Q: What does r2SCAN give for ordered MgS₀.₅Se₀.₅ [R3̄m, #166] (P = 5 GPa)?
A: The V/N is 17.8 Å3/atom.

Task: estimate the PBEsol+D4 result for rock-salt ZnO [Fm-3m] (-1.5% uniaxial strain along [111]).
Answer: V/N 9.5 Å3/atom
Measurements on unstrained ZnO (P63mc) find a volume of 11.90 Å³/atom (298 K, diffraction).

Q: What does BEEF-vdW give for SrCaPt₃Zn [R3m, #160] (uniaxial strain ∥ [11̄00]: +1.5%)?
A: The V/N is 20.2 Å3/atom.

Q: What does LDA give for GaAl2P3 [C222]?
A: The V/N is 20.1 Å3/atom.

Task: estimate the MEAM (force field) result for cubic aluminum nitride [F4̄3m, #216] (P = 8 GPa).
Answer: V/N 10.1 Å3/atom
In the lab, AlN (P63mc) at ambient pressure shows a volume of 10.43 Å³/atom (diffraction).

Q: What does PET-OMat-S (machine-learned potential) give for MnAgZnIn [P4mm] (-2.25% uniaxial strain along [110]) (remark: doubtful: it relaxed to a cell whose proportions differ from the given one's by over 8%)?
A: The V/N is 16.8 Å3/atom.

Q: What does MACE-MPA-0 (machine-learned potential) give for Pd₂CuSn [I4/mmm, #139] (biaxial ε∥ = -3%, (010) plane)?
A: The V/N is 15.4 Å3/atom.

Q: What does r2SCAN+SOC give for Ti₂RhC [P6₃/mmc, #194]?
A: The V/N is 12.7 Å3/atom.

Task: estimate the r2SCAN result for Ag₅Sn [C2, #5].
Answer: V/N 18.2 Å3/atom

Task: estimate the PET-MAD-S 1.6 (machine-learned potential) result for Mg2Zn3S4Se [Imm2].
Answer: V/N 21.4 Å3/atom

Q: What does vdW-DF3-opt1 give for ordered Cd₀.₆Zn₀.₄S₀.₂Se₀.₈ [R3m, #160]?
A: The V/N is 25.3 Å3/atom.

Q: What does PBEsol give for Sc₆TaSbO₂ [Fm3̄m, #225]?
A: The V/N is 16.9 Å3/atom.

Q: What does rMS-RPBEl give for NbRu4Mo [P-6m2]?
A: The V/N is 14.6 Å3/atom.

Task: estimate the HSE06 result for InAu2Bi [Pmmn].
Answer: V/N 24.1 Å3/atom

Q: What does r2SCAN give for Cs₃AuCl₂ [I4/mmm, #139]?
A: The V/N is 44.5 Å3/atom.

Task: estimate the r2SCAN+D3(BJ) result for ordered NaCl₀.₇₅Br₀.₂₅ [Pm3̄m, #221].
Answer: V/N 22.5 Å3/atom

Q: What does vdW-DF3-opt1 give for CsMg₄PAs₂ [P4/mmm, #123] (P = 3 GPa)?
A: The V/N is 23.6 Å3/atom.

Q: What does HISS give for RuAl₂ [I4/mmm, #139]?
A: The V/N is 13.5 Å3/atom.

Q: What does r2SCAN give for CrB-type yttrium monosilicide (uniaxial strain ∥ [010]: -1.5%)?
A: The V/N is 21.5 Å3/atom.

Q: What does PET-OMat-S+D3(BJ) (machine-learned potential) give for HfZrN₂O [I4mm, #107] (P = 3 GPa)?
A: The V/N is 17.1 Å3/atom.

Q: What does LDA give for Hf3Al2B4 [R32] (+0.8% uniaxial strain along [1-100])?
A: The V/N is 12.0 Å3/atom.

Task: estimate the r2SCAN result for Hf4Pd [I4/mmm].
Answer: V/N 20.7 Å3/atom

Task: estimate the LDA result for Mg₃S₂Se [R3m, #160].
Answer: V/N 23.1 Å3/atom

Q: What does PBEsol give for YWN3 [R3c]?
A: The V/N is 12.0 Å3/atom.

Q: What does SevenNet-l3i5 (machine-learned potential) give for PbTaNbO₆ [Cm, #8]?
A: The V/N is 15.4 Å3/atom.

Task: estimate the r2SCAN result for tetragonal silicon disulfide [I4̄2d, #122] (uniaxial strain ∥ [001]: -4.5%).
Answer: V/N 22.2 Å3/atom
In experiments on unstrained SiS2 (I-42d), the volume is 21.34 Å³/atom (diffraction).

Q: What does PBEsol give for Rb₂HfBr₆ [I4/m, #87]?
A: The V/N is 33.2 Å3/atom.

Task: estimate the CHGNet 0.3.0 (machine-learned potential) result for cobalt monoboride [Cmcm, #63].
Answer: V/N 7.7 Å3/atom
Experiment gives CoB (Pnma) a volume of 7.86 Å³/atom (diffraction).

Q: What does PBEsol give for wurtzite-kesterite Ag₂ZnSiS₄ (uniaxial strain ∥ [001]: -2%)?
A: The V/N is 20.1 Å3/atom.

Q: What does MACE-MPA-0 (machine-learned potential) give for silver(I) oxide [Pnma, #62]?
A: The V/N is 14.8 Å3/atom.
When Ag2O (Pn-3m) is measured, the volume is 17.98 Å³/atom (diffraction).

Task: estimate the MS-PBEl result for Cs₄OI₂ [I4/mmm, #139].
Answer: V/N 52.1 Å3/atom

Q: What does PET-OMat-S (machine-learned potential) give for Mg2Zn3 [R-3m]?
A: The V/N is 18.0 Å3/atom.